{"formula": "trigonal Mo3ReS5Se3", "sg": "No. 156", "case": "+3% uniaxial deformation along [1-100], cell otherwise fixed", "xc": "PBE+D3(BJ)", "magnetic moment [μB per atom]": 0.04}
{"formula": "ordered Hf0.5Zr0.5O2", "case": "ultrathin sheet, uniaxially strained in-plane by +1%, normal to a shortest lattice vector", "xc": "PET-MAD-S 1.6 (machine-learned potential)", "energy relative to the unstrained cell [meV/atom]": 1.491, "uniaxial stress, positive in tension [N/m]": 1.554}
{"formula": "monoclinic GeSSe", "sg": "No. 11", "xc": "PBE+D3(BJ)", "remark": "without LO-TO splitting", "highest zone-center phonon [cm⁻¹]": 346}
{"formula": "monoclinic ordered Ge0.25Si0.75", "sg": "No. 10", "xc": "GFN1-xTB (tight binding)", "remark": "without LO-TO splitting", "highest zone-center phonon [cm⁻¹]": 443, "experimental value": "Ge0.25Si0.75 (diamond-type random alloy, Fd-3m): highest zone-centre phonon 502 cm⁻¹ (film, 300 K, Raman scattering)"}
{"formula": "tetragonal LiCr2InF8", "sg": "No. 97", "case": "NM calculation", "xc": "PBE0", "remark": "doubtful: it includes the strain energy of another functional's geometry", "energy relative to the ferromagnetic start [meV per Cr atom]": 2888}
{"formula": "InGaS2", "sg": "Pmn21", "xc": "DFT-PBEsol", "transverse speed of sound in a polycrystal [km/s]": 2.295, "elastic Debye temperature [K]": 272.5}
{"formula": "monoclinic ordered Mg0.25Cd0.5Hg0.25Te", "sg": "No. 8", "case": "+2.4% uniaxial deformation along [001], cell otherwise fixed", "xc": "PBE+D3(BJ)", "electron effective mass [electron masses]": 0.07}
{"formula": "rhombohedral Ag2Cu3", "sg": "No. 166", "xc": "DFT (LDA)", "density of states within about 0.2 eV of the Fermi level [states/eV per atom]": 0.288}
{"formula": "InGaS3", "sg": "R-3", "xc": "PBE0@PBE", "calculated smallest direct gap [eV]": 1.908, "experimental value": "InGaS3 (P61): band gap 2.73 eV (imaging spectroscopic ellipsometry)"}
{"formula": "monoclinic In4AlGaSe3S3", "sg": "No. 8", "xc": "r²SCAN+D3(BJ)", "remark": "doubtful", "electron effective mass [electron masses]": 0.28}
{"formula": "tetragonal tantala (Ta2O5)", "sg": "No. 139", "xc": "GLLB-SC", "calculated smallest direct gap [eV]": 3.779, "experimental value": "Ta2O5 (Amm2): band gap 4.0 eV (powder, diffuse reflectance)"}
{"formula": "SiO2", "sg": "P6222", "case": "+1% uniaxial strain along [0001]", "xc": "rSCAN", "calculated smallest direct gap [eV]": 6.333, "experimental value": "unstrained SiO2 (P42/mnm): optical gap 8.75 eV (single crystal, 290 K, optical absorption threshold)"}
{"formula": "cubic lithium oxide (Li2O)", "sg": "No. 224", "xc": "DFT-PBE", "remark": "doubtful; without LO-TO splitting", "highest zone-center phonon [cm⁻¹]": 735, "experimental value": "Li2O (antifluorite, Fm-3m): highest zone-centre phonon 520 cm⁻¹ (powder, Raman spectroscopy)"}
{"formula": "trigonal NbWS2Te2", "sg": "No. 156", "xc": "PBE+D3(BJ)", "density of states within about 0.2 eV of the Fermi level [states/eV per atom]": 0.640, "shear modulus (Hill average) [GPa]": 20.27, "Young's modulus (Hill average) [GPa]": 53.68, "elastic constant C11 [GPa]": 151.9, "elastic constant C12 [GPa]": 33.93, "elastic constant C13 [GPa]": 15.02}
{"formula": "tetrataenite (FeNi)", "case": "ε_biax = +2% in the (001) plane", "xc": "RPBE", "density of states within about 0.2 eV of the Fermi level [states/eV per atom]": 0.629, "mean Fermi velocity [10⁵ m/s]": 4.686, "spin polarisation near the Fermi level [%]": -47.34, "largest spin moment on one atom [μB]": 2.640, "experimental value": "unstrained Fe0.5Ni0.5 (alloy, Fm-3m): ordered moment 2.6 μB (for Fe, neutron diffraction and magnetometry)"}
{"formula": "gallium antimonide-I", "xc": "DFT-r2SCAN", "volume [Å³ per atom]": 28.8}